Calculations on Ag₈Cd₄Si₄SeS₁₅ [Cm, No. 8] with r2SCANh yield a ΔEf of -0.6 eV per atom. With r²SCAN, we obtain for SrYPd₂ [Amm2, No. 38] a ΔEf of -0.7 eV per atom. Calculations on ScFe₁₅Pt₄₀ [P1, No. 1] with r²SCAN yield a ΔEf of -0.3 eV per atom. Calculations on anti-La2O3-type magnesium nitride with r²SCAN yield a ΔEf of -0.8 eV per atom. As measured, Mg3N2 (Ia-3) has a formation enthalpy of -481.9 kJ/mol (298 K). With r²SCAN, we obtain for AcPt₂Al [Pnma, No. 62] a ΔEf of -1.2 eV per atom. With r²SCAN, we obtain for Y3Pt7Si4 [C2/m] a ΔEf of -1.2 eV per atom. With r²SCAN, we obtain for Zn₂TeS [Cm, No. 8] a ΔEf of -0.7 eV per atom. With r²SCAN, we obtain for BaCu₂Ge [Pmmn, No. 59] a ΔEf of -0.3 eV per atom. With r²SCAN, we obtain for trirutile magnesium antimonate a ΔEf of -2.0 eV per atom. Measurements on it find a formation enthalpy of -1733 kJ/mol (at 298 K, from the Gibbs energy and entropy). Calculations on SnSi₂O₆ [C2/c, No. 15] with r2SCAN+rVV10 yield a ΔEf of -2.6 eV per atom. Calculations on Pt₁₅GaB₁₆ [Cm, No. 8] with r²SCAN yield a ΔEf of -0.2 eV per atom. With r²SCAN, we obtain for ErCoSi [Pnma, No. 62] a ΔEf of -0.7 eV per atom. Calculations on La₄IrO₇ [C2/m, No. 12] with r²SCAN yield a ΔEf of -3.1 eV per atom. Calculations on Rb2Ge2S5 [C2/c] with r2SCAN+rVV10 yield a ΔEf of -0.9 eV per atom. With r²SCAN, we obtain for CoBe₃ [Immm, No. 71] a ΔEf of -0.2 eV per atom. Calculations on Pd₅Al₃ [I4/mmm, No. 139] with r²SCAN yield a ΔEf of -0.8 eV per atom. Calculations on Ti₈C₄O₃ [R3̄m, No. 166] with r²SCAN yield a ΔEf of -1.7 eV per atom. Calculations on In₃SbSe₂ [I4/mmm, No. 139] with r2SCAN+rVV10 yield a ΔEf of -0.4 eV per atom. Calculations on Ge₂Sb₂Te₄S [P3̄m1, No. 164] with HSE06+D3 yield a ΔEf of -0.1 eV per atom. Calculations on BiInSe₃ [R3m, No. 160] with vdW-DF-cx yield a ΔEf of -0.4 eV per atom. With r²SCAN, we obtain for AgSbSe [Pnma, No. 62] a ΔEf of -0.1 eV per atom. Calculations on PdTe₂ (palladium ditelluride) [P3̄m1, No. 164] with r²SCAN yield a ΔEf of -0.3 eV per atom. In the lab, it shows a formation enthalpy of -75.75 kJ/mol, or -0.2617 eV/atom (298.15 K, solution calorimetry). With r2SCAN+rVV10, we obtain for Zn₂SnS₄ [I4̄, No. 82] a ΔEf of -0.7 eV per atom. Calculations on LaMg₆Sn₂ [P4/mmm, No. 123] with r²SCAN yield a ΔEf of -0.3 eV per atom. With r2SCAN+D4, we obtain for Th₂SiCl₂ [P3̄m1, No. 164] a ΔEf of -1.7 eV per atom. Calculations on β-hafnium nitride bromide with r2SCAN+rVV10 yield a ΔEf of -1.9 eV per atom. Calculations on WTe2 [Pmn21] with optB86b-vdW yield a ΔEf of -0.1 eV per atom. Experiment gives WTe2 (Pmn21) a formation enthalpy of -38 kJ/mol (single crystal, 298.15 K, fluorine combustion calorimetry). With r²SCAN, we obtain for Mg₃₆C [P3̄m1, No. 164] (spin-unpolarized) a ΔEf of 0.0 eV per atom. With r²SCAN, we obtain for Ca₄Ag₃In [R3̄m, No. 166] a ΔEf of -0.4 eV per atom. With r²SCAN, we obtain for NdTaO₄ (neodymium tantalate) [P2/c, No. 13] a ΔEf of -3.5 eV per atom. With r²SCAN, we obtain for Y2Pt9Ge3 [C2/c] a ΔEf of -0.8 eV per atom. With HSE06, we obtain for pyrochlore Lu₂Zr₂O₇ [Fd3̄m, No. 227] a ΔEf of -3.6 eV per atom.